Calculations on BeZn₂Te₃ in P3m1, #156 (at 1.5 GPa) with LDA+U yield a lowest zone-center optical phonon frequency (negative if imaginary) of 39.02 cm⁻¹.
With MEAM (force field), we obtain for MnFeCo2Ni8 in Fmm2 a volume per atom of 11.2 Å3/atom.
With DFT-r2SCAN, we obtain for Na2CaGeCl6 in R3 (-1.5% biaxial strain in the (0001) plane) a relative change in the (0001) interplanar spacing of 1.720 %.
With DFT-HSE06, we obtain for MgZnGe₂O₆ in C2/c, #15 (remark: doubtful: it includes the strain energy of another functional's geometry) a MgGeO₃–ZnGeO₃ mixing energy (C2/c endmembers as reference) of -3.619 meV per atom.
With DFT-r2SCAN, we obtain for CaRuPb₂O₆ in R-3, #148 a magnetic moment of 0.20 μB per atom.
Calculations on TaPt3 in Fmmm with DFT-HSE06 yield a volume per atom of 15.5 Å3/atom. As measured, TaPt3 (Pmmn) has a volume of 15.39 Å³/atom (diffraction).
Calculations on V₂TiSiC₄ in P3m1, #156 (+0.75% [0001] uniaxial strain) with MS-PBEl yield a volume per atom of 11.7 Å3/atom.
Calculations on Bi₂Ti₄O₁₁ in C2/m, #12 (+0.5% [010] uniaxial strain) with HSE12 yield a calculated energy band gap of 4.00 eV. In the lab, unstrained Bi2Ti4O11 (monoclinic, C2/c) shows an optical gap of 3.24 eV (powder, UV-Vis diffuse reflectance).
Calculations on Nb₃Ge₅As in C2, #5 with DFT-PBEsol yield a Debye temperature ΘD from the average sound velocity of 484.6 K.
With vdW-DF3-opt1, we obtain for HfTa₂ in P-6m2, #187 a volume per atom of 18.8 Å3/atom.
Calculations on PdAl₂ in P-62m, #189 with DFT-PBEsol (remark: without LO-TO splitting) yield an ω_max(Γ) of 362 cm⁻¹.
Calculations on CdZn₃Te₃Se in Pmm2, #25 with DFT-r2SCAN yield an electron effective mass of 0.11 m₀.
With DFT-PBEsol, we obtain for Cu2ZnIn2Se5 in Cm a formation enthalpy of -0.45 eV/atom.
With r²SCAN+SOC, we obtain for Li₂AlIrO₄ in P2/m, #10 ((100) biaxial strain, ε = -2%) a calculated lowest direct bandgap of 2.308 eV.
Calculations on In₃Ga₂AsSb₄ in R3m, #160 with rSCAN (remark: doubtful: it includes the strain energy of another functional's geometry) yield a formation enthalpy of -0.24 eV/atom.
Calculations on K₂CdSiTe₄ in I-42m, #121 with DFT-r2SCAN yield a formation enthalpy of -0.76 eV/atom.
With DFT-PBEsol, we obtain for Ca₂Co₄B₄ON in Cmmm, #65 a mean density of states in a window of roughly ±0.4 eV centred on EF of 0.528 states/eV per atom, a Hill-averaged shear modulus GH of 96.89 GPa, a Hill-averaged Young's modulus of 250.0 GPa, a highest phonon frequency at q = 0 for the cell used in the calculation of 1202 cm⁻¹, a CaCo₂B₂N–CaCo₂B₂O mixing energy (I4/mmm endmembers as reference) of -6.046 meV per atom and a Voigt-Reuss-Hill Poisson ratio ν_VRH of 0.290.
Calculations on LuRuIn₅ in P4/mmm, #123 with PET-MAD-S 1.6 (machine-learned potential) yield a c44 of 43.30 GPa, a Voigt-Reuss-Hill Poisson ratio ν_VRH of 0.290, a longitudinal wave speed cL in a polycrystal of 3.752 km/s, an isotropic aggregate VS of 2.039 km/s and a Debye temperature ΘD from the average sound velocity of 240.7 K.
Calculations on CaYAu₂Ge₂ in P-3m1, #164 with DFT-HSE06 yield a lowest zone-center optical phonon frequency (negative if imaginary) of -43.90 cm⁻¹.
With TM, we obtain for ZrAgZn₂ in P4/mmm, #123 a volume per atom of 17.0 Å3/atom.
Calculations on full-Heusler TaRu₂Al with DFT-HSE06 (remark: doubtful) yield a calculated lowest direct bandgap of 0.911 eV.
With r²SCAN+D3(BJ), we obtain for 2H-WS2 in P63/mmc (-1% biaxial strain in the (0001) plane) a calculated energy band gap of 1.16 eV. Experimentally, unstrained WS2 (P63/mmc) has a band gap of 1.4 eV (bulk, indirect).
With DFT-r2SCAN, we obtain for Ta₃W in P2/m, #10 a lattice constant a of 2.842 Å, a lattice parameter b of 4.604 Å, a cell parameter along the c axis of 5.406 Å, a ρ_calc of 17.34 g/cm^3, an avg. NN distance rNN of 2.805 Å and a ∠(a, c) of the conventional cell of 100.3 °.
With optB88-vdW, we obtain for LaTiBiO₆ in P312, #149 (remark: doubtful: it includes the strain energy of another functional's geometry) a formation enthalpy of -2.61 eV/atom.